Computed values

Within GGA-PBEsol, orthorhombic Ag2HOI (Pnma, no. 62) (remark: doubtful) is found to have a lattice parameter a of 10.68 Å.
rhombohedral GaScO3 (R3c, no. 161) (-1% uniaxial strain along [0001]) was studied in GGA-PBEsol, where its lattice parameter a equals 5.186 Å, its cell length c equals 13.60 Å, its density ρ equals 5.116 g/cm³, its average distance from each atom to its closest neighbor equals 1.959 Å, its min. Ga–1NN distance equals 1.934 Å and its longest Ga–X distance (X = first-shell neighbor) equals 2.099 Å.
Within GGA-PBEsol, orthorhombic TaAgCs2S4 (Fddd, no. 70) (+3% uniaxial strain along [100]) is found to have a lattice parameter a of 6.054 Å, a unit-cell edge length b of 13.91 Å, a cell length c of 24.33 Å, a density ρ of 4.427 g/cm³, an average distance from each atom to its closest neighbor of 2.640 Å and a min. S–1NN distance of 2.288 Å. As measured, TaAgCs2S4 (Fddd) has a = 5.976, b = 14.098, c = 24.61 Å (diffraction, on the paper's own axes).
trigonal ordered W0.5Mo0.5N (P3m1, no. 156) (+1% biaxial strain in the (0001) plane) was studied in GGA-PBE, where its lattice parameter a equals 5.790 Å, its cell length c equals 5.687 Å, its density ρ equals 12.38 g/cm³, its average distance from each atom to its closest neighbor equals 2.166 Å, its min. N–1NN distance equals 2.146 Å and its longest N–X distance (X = first-shell neighbor) equals 2.246 Å.
trigonal Al2GaSb3 (P3m1, no. 156) was studied in GGA-PBE, where its lattice parameter a equals 4.406 Å, its cell length c equals 10.77 Å, its density ρ equals 4.486 g/cm³, its average distance from each atom to its closest neighbor equals 2.694 Å, its min. Ga–1NN distance equals 2.690 Å and its longest Ga–X distance (X = first-shell neighbor) equals 2.696 Å.
monoclinic Fe4Bi2O9 (P21/c, no. 14) was studied in PBE+U, where its lattice parameter a equals 6.138 Å, its unit-cell edge length b equals 8.585 Å, its cell length c equals 8.103 Å and its interaxial angle β in the conventional cell equals 90.20 degrees.
Within GGA-PBEsol, a 2D slab of GeBi2S2Te2 is found to have a lattice parameter a of 4.083 Å, an average distance from each atom to its closest neighbor of 2.828 Å, a thickness d from the bottommost to the topmost atom of 10.69 Å, a min. S–1NN distance of 2.546 Å and a longest S–X distance (X = first-shell neighbor) of 2.729 Å.
Within LDA, rhombohedral sodium bismuth fluoride (R-3m, no. 166) is found to have a lattice parameter a of 4.006 Å, a cell length c of 18.21 Å, a density ρ of 6.064 g/cm³ and an average distance from each atom to its closest neighbor of 2.308 Å.